1. Ti4PdNi3Si4 (space group Pm): r2SCAN E_f -0.86 eV atom⁻¹
2. dysprosium oxide telluride (Dy2O2Te) (space group I4/mmm), +0.75% isotropic strain within the (001) plane: CHGNet 0.3.0 (machine-learned potential) V/N 19.4 Å³/atom; vs measured: unstrained Dy2O2Te (I4/mmm): volume = 19.09 Å³/atom (diffraction)